Computed values

| formula | symmetry | case | measured | theory | remark | result |
|---|---|---|---|---|---|---|
| AgAu(11$\bar{2}$0) | R$\bar{3}$m | thickness t = 7.3 Å | - | PW91 | doubtful | density of states within about 0.2 eV of the Fermi level 0.361 states/eV per atom |
| ZrSnO4 | I41/amd | - | - | MACE-MPA-0+D3(BJ) (machine-learned potential) | - | volume 13.6 Å³ per atom |
| Be$_4$NiSi | F$\bar{4}$3m | neutral antisite beryllium on the nickel sublattice, 24-site supercell | - | PBEsol | - | mean outward shift of the defect site's first shell of neighbours 0.008 Å; largest shift of a host atom 0.052 Å |
| zinc-blende GaP(110) | - | thickness t = 11.6 Å | ionisation energy 6.01 eV ((110) face) | PBE | - | ionization energy 5.36 eV |